Calculated properties

We ran HSE06@PBE on Cd₃MgSe₃Te (P3m1) and found that its theoretical minimum direct band gap is 1.448 eV.
When the chromium iron cobalt silicide CrFeCoSi (F4̄3m) is calculated with LDA, the net magnetic moment μ is 0.49 Bohr magnetons per atom. Experiment gives CrFeCoSi (alloy, Fm-3m) a saturation moment per atom of 0.705 μB (saturation magnetization).
We ran LDA on the cadmium manganese selenide CdMnSe₂ (Cm) and found that its maximum local spin moment is 4.026 μ_B.
We ran PBE0@PBE on a sheet of BiSbTe₃ (+0.8% in-plane biaxial strain) (remark: doubtful) and found that its VBM depth below vacuum is 5.64 eV.
We ran PBEsol on TiMoCu₄ intermetallic (F4̄3m) (cell parameters taken from TiMoCo₄) and found that its average nearest-neighbor distance is 2.442 Å and its avg. NN distance at the Cu site (6 neighbors) is 2.310 Å.
When Ag₂BrI (C2/m) (applied [010]–[100] shear of +1.2%) is calculated with PBE+D3(BJ), the CBM effective mass is 0.18 m0.
When the rubidium potassium sulfide RbKS₃ (Cmc2₁) is calculated with HSE06@PBE, the theoretical band gap is 2.39 eV.
We ran PBEsol on the copper scandium gallium oxide Cu₄ScGa₃O₈ (P3̄m1) and found that its cell volume per atom is 11.4 Å3/atom.
When the barium strontium titanium oxide BaSrTi₂O₆ (P4mm) (under biaxial strain of -2% in the (110) plane) is calculated with rigid-ion Morse (force field), the cell volume per atom is 12.1 Å3/atom.
We ran PBE on WMoAl₁₀ intermetallic (P312) (under biaxial strain of +2% in the (0001) plane) and found that its unit cell dimension a is 5.010 Å, its unit-cell edge length c is 8.802 Å, its ρ is 4.771 g/cc, its average nearest-neighbor distance is 2.755 Å, its minimum first-shell distance around Al is 2.748 Å and its maximum distance from Al to its first-shell neighbors is 2.953 Å.
We ran SCAN on Hf2Ge (I4/mcm) and found that its N(E) within ~0.2 eV of EF is 0.362 states/eV per atom.
We ran PET-MAD-S 1.6 (machine-learned potential) on the barium strontium hafnium oxide BaSrHf₂O₆ (P4/mmm) (P4/mmm ordered phase, 33% dissimilar pairs) and found that its cell volume per atom is 14.2 Å3/atom.
When CoNiSi4 (P4/mmm) is calculated with PBE, the cell volume per atom is 13.0 Å3/atom.
We ran r2SCAN on WMoO6 (Imma) (+5.4% shear strain between [010] and [001]) and found that its theoretical band gap is 0.48 eV.
When SiGe (P6₃/mmc) is calculated with PET-MAD-S 1.6 (machine-learned potential), the ΔE relative to Cm is 491.8 meV/atom.
When a sheet of HfPtSe₂Te₂ is calculated with PBEsol (remark: doubtful), the EA is 4.52 eV.
When the yttrium indium gallium oxide Y₂InGaO₆ (P3̄m1) is calculated with mBJ (remark: doubtful), the direction-averaged hole mass mh (harmonic mean) is 2.734 m0.
When the cadmium chloride CdCl₂ (P3̄m1) is calculated with PBE+D3(BJ), the enthalpy of formation is -1.18 eV/atom. When CdCl2 (C19, R-3m) is measured, the formation enthalpy is -389 kJ/mol (298 K).
We ran PBEsol on Co₂Cu intermetallic (P3̄m1) (under biaxial strain of +3% in the (0001) plane) and found that its unit cell dimension a is 2.538 Å, its unit-cell edge length c is 6.002 Å, its ρ is 8.994 g/cc, its average nearest-neighbor distance is 2.432 Å, its minimum first-shell distance around Co is 2.383 Å and its maximum distance from Co to its first-shell neighbors is 2.538 Å.
We ran r2SCAN on Pt (Im3̄m) and found that its cell volume per atom is 15.5 Å3/atom. Experiment gives Pt (Fm-3m) a volume of 15.08 Å³/atom (diffraction).
When cubic HfO₂ (Fm3̄m) is calculated with r2SCAN, the CBM effective mass is 0.86 m0.
We ran LDA on CaAg₂GeO₄ (I4̄2m) and found that its elastic constant C33 is 112.3 GPa, its elastic constant C44 is 7.70 GPa, its Poisson's ratio νH in the Hill approximation is 0.454, its vL (polycrystal) is 4.681 km s⁻¹, its transverse sound velocity vt of the polycrystalline aggregate is 1.363 km s⁻¹ and its Debye temperature from elastic constants is 189.1 K.
When NASICON-type RbSn₂P₃O₁₂ (uniaxial ε_[0001] = +1.6%, ε⊥ = 0) is calculated with r2SCAN, the strain energy is 1.366 meV/atom and the tension-positive uniaxial stress is 2.622 GPa.
We ran PBEsol on the tin carbide SnC (P6₃mc) (-0.8% axial strain in the [11̄00] direction) and found that its strain averaged over the two transverse directions is 0.174 %.